First-principles data

CeIrSi2 (No. 63) by GGA-PBE -> formation enthalpy -0.94 eV/atom
Cs3ITe (No. 221) by r2SCAN+rVV10 -> magnetic moment 0.00 μ_B/atom
Ni3AuSi6 (R-3m) by r²SCAN -> calculated band-gap energy 0.00 eV
F8FeV (No. 4) by r2SCAN+rVV10 -> formation enthalpy -2.82 eV/atom
CrI6Mn2 (No. 58), element: Cr by r2SCAN+U (U by linear response) -> r2SCAN+U band gap (on-site term only, from r2SCAN linear response) 2.26 eV
Br8Na6V (No. 225) by r2SCAN+U+rVV10 -> volume per atom 26.6 A^3/atom
AgNO2 (No. 44) by optB86b-vdW -> magnetic moment 0.00 μ_B/atom
BiSbO3 (R3m) by GGA-PBE -> volume per atom 18.9 A^3/atom
CaS2O3·6H2O (P-1) by r2SCAN+rVV10 -> formation enthalpy -1.30 eV/atom
AgCuGeTe3 (No. 9) by HSE -> calculated Eg^dir 0.29 eV
CGd2O (No. 166) by GGA-PBE -> calculated band-gap energy 0.00 eV
FeKO2 (No. 122) by r2SCAN+U -> maximum local magnetic moment 3.68 μ_B, magnetization 0.00 T, min(E_non-FM) − EFM -305 meV per magnetic atom [measured: FeKO2 (Pbca): ordered moment = 3.91 μB (for Fe, neutron powder diffraction)]
As6La7Pd4 (No. 164) by the learned potential PET-MAD, at its own relaxed structure and not DFT's -> MLIP equilibrium volume V0 25.65 A^3/atom, ΔEf (MLIP-only relaxation) -1.452 eV/atom, energy above hull after MLIP-only relaxation 66 meV per atom
AlF6LiMg (No. 149) by HSE -> formation enthalpy -3.54 eV/atom
BaFLiS (No. 129) by HSE -> calculated band-gap energy 4.62 eV
F2Zn (No. 122) by r2SCAN+U -> magnetic moment 0.00 μ_B/atom